{"compound": "TiTa2V3N6", "space_group": "P3m1", "method": "r2SCAN+D3(BJ)", "V/N [Å³/atom]": 9}
{"compound": "ZrIr2Pd", "space_group": "P4/mmm, tetragonal", "method": "HSE12s", "V/N [Å³/atom]": 15}
{"compound": "Hf3S4Se2", "space_group": "P31m, trigonal", "method": "rVV10", "V/N [Å³/atom]": 24}
{"compound": "AlBAs2", "space_group": "P-4m2", "system": "-0.75% biaxial strain in the (001) plane", "method": "PBEsol", "V/N [Å³/atom]": 18}
{"compound": "TaCr2Mn", "space_group": "F-43m, cubic", "method": "AM05", "V/N [Å³/atom]": 12}
{"compound": "Bi2GeO5", "space_group": "Cmc2_1, orthorhombic", "system": "(001) plane strained biaxially by +3%", "method": "PBEsol", "V/N [Å³/atom]": 15, "measured": "unstrained Bi2GeO5 (Cmc21): volume = 14.46 Å³/atom (diffraction)"}
{"compound": "TaCuGe2", "space_group": "P4/nmm", "method": "PBEsol", "V/N [Å³/atom]": 15}
{"compound": "LiZn2GaO4", "space_group": "I-42m, tetragonal", "method": "HSE06", "V/N [Å³/atom]": 11}
{"compound": "BiSb3SeTe5", "space_group": "Cm, monoclinic", "method": "SevenNet-0+D3(BJ) (machine-learned potential)", "V/N [Å³/atom]": 31}
{"compound": "LiLu2NbO6", "space_group": "R3, rhombohedral", "method": "SevenNet-0+D3(BJ) (machine-learned potential)", "V/N [Å³/atom]": 12}
{"compound": "Sc5Al2N7", "space_group": "R-3m, rhombohedral", "system": "(0001) plane strained biaxially by +1%", "method": "PBEsol", "V/N [Å³/atom]": 11}
{"compound": "LiYSSe", "space_group": "R3m, rhombohedral", "method": "PBEsol+D3(BJ)+SOC", "V/N [Å³/atom]": 20}